When Pb_Ti (site 2 of 2) in MnTi4Se8 [R-3m] (sublattice concentration 1/16) is calculated with PBEsol, the density of electronic states g(E) within roughly 0.4 eV on either side of the Fermi level is 0.499 states/eV per atom and the maximum local spin moment is 4.033 Bohr magnetons.
We ran HLE16 on the In2SbBi(110) surface [I-42d] (film 4.7 angstroms in thickness) and found that its conduction band minimum below the vacuum level is 4.25 eV.
When neutral V_Ni (5-fold site) in Ni2TiHfSi8 [P1] (calculated in a cell of 36 atoms) is calculated with r2SCAN, the density of electronic states g(E) within roughly 0.4 eV on either side of the Fermi level is 0.366 states/eV per atom.
We ran r2SCAN+D3(BJ)-ATM on the TcSrO3(001) surface [C2/m] (film 12.3 angstroms in thickness) and found that its surface energy per unit area is 1.23 J m⁻².
When the Pt5Rh2(001) surface [C2/m] (film 18.2 angstroms in thickness) is calculated with OFR2 (remark: doubtful: it includes the strain energy of another functional's geometry), the surface energy per unit area is 2.32 J m⁻².
When Hf8CN4 [R-3m] is calculated with HSE06, the density of electronic states g(E) within roughly 0.4 eV on either side of the Fermi level is 0.359 states/eV per atom.
We ran MACE-MPA-0 (machine-learned potential) on neutral Rh_Zr in RhMoZrHf [F-43m] (32-atom cell, chemical potentials of the pure elements) and found that its energy of formation is 1.18 eV.
When a neutral As vacancy (next to 6 In) in In2AlAs3 [P-3m1] (24-atom cell, from the pure elements) is calculated with mBEEF (remark: doubtful: it includes the strain energy of another functional's geometry), the energy of formation is 0.08 eV.
When neutral V_Sr in GaCuSrN [P4/nmm] (calculated in a cell of 32 atoms) is calculated with PBEsol, the density of electronic states g(E) within roughly 0.4 eV on either side of the Fermi level is 0.243 states/eV per atom.
We ran PBEsol on Se substituting for O (next to 2 Al and 2 Mg) in MgAl2O4 [Cmcm] (1 in 40) and found that its calculated widest band gap in the vicinity of the Fermi level is 3.244 eV and its calculated energy of the lowest unoccupied state relative to the highest occupied state is 3.244 eV.
When Sb_Cd in wurtzite-stannite CdCu2SiS4 (sublattice concentration 1/4) is calculated with DD-r2SCANH, the calculated widest band gap in the vicinity of the Fermi level is 1.389 eV, the calculated energy of the lowest unoccupied state relative to the highest occupied state is 1.389 eV, the total magnetization of the cell is 1 Bohr magnetons and the maximum local spin moment is 0.311 Bohr magnetons. As measured, undoped CdCu2SiS4 (Pmn21) has an optical gap of 2.52 eV (at an unstated temperature, by diffuse reflectance spectroscopy).
When WCoGe [P-62m] is calculated with LDA, the calculated bandgap energy is 0.00 eV.
We ran HSE06 on Rh_Zr in monoclinic ZrO2 (sublattice concentration 1/8) (remark: doubtful: it includes the strain energy of another functional's geometry) and found that its substitutional energy is 9.74 eV.
When neutral In_Zn in In2Zn2Au4Ca3 [P-3m1] (33-atom cell, chemical potentials of the pure elements) is calculated with SG4 (remark: doubtful: it includes the strain energy of another functional's geometry), the energy of formation is -0.30 eV.
We ran rVV10 on a neutral F interstitial in Hf3S5Te [P31m] (27-atom cell, from the pure elements) and found that its energy of formation is -2.01 eV.
When Pt3AgCu8 [C2/m] is calculated with EAM (force field), the min. optical phonon freq. at Γ (imag. as negative) is 48.25 cm-1.
We ran B3LYP on K2NiF4-type ZrBa2O4 and found that its calculated widest band gap in the vicinity of the Fermi level is 4.992 eV and its calculated energy of the lowest unoccupied state relative to the highest occupied state is 4.992 eV.
When W_Ga in rock-salt GaN [Fm-3m] (sublattice concentration 1/16) is calculated with r2SCAN+D3(BJ)-ATM, the maximum local spin moment is 1.605 Bohr magnetons.
We ran PBEsol on S_Te in Zr3Te [P4/mmm] (sublattice concentration 1/8) and found that its substitutional energy is -0.18 eV.
We ran r2SCAN on the Ag2GeSSe2(100) surface [Cmc2_1] (film 6.1 angstroms in thickness) and found that its surface energy per unit area is 0.17 J m⁻².
When ScPt2Ge [Cmcm] is calculated with PBEsol, the transverse sound velocity vt of the polycrystalline aggregate is 2.185 km s⁻¹ and the Debye characteristic temperature from elastic data is 288.0 K.
We ran HSE06 on neutral In_V in InNi5V [P4/mmm] (28-atom cell, chemical potentials of the pure elements) (remark: doubtful: it includes the strain energy of another functional's geometry) and found that its energy of formation is 0.56 eV.
We ran PBEsol on ZrBi [P213] and found that its ν_VRH is 0.275, its vL (polycrystal) is 4.065 km s⁻¹, its transverse sound velocity vt of the polycrystalline aggregate is 2.264 km s⁻¹ and its Debye characteristic temperature from elastic data is 261.0 K.
When Al2Pt5Mg [I4/mmm] is calculated with HSE06 (remark: doubtful: it includes the strain energy of another functional's geometry), the formation energy from the elements is -1.03 eV/atom.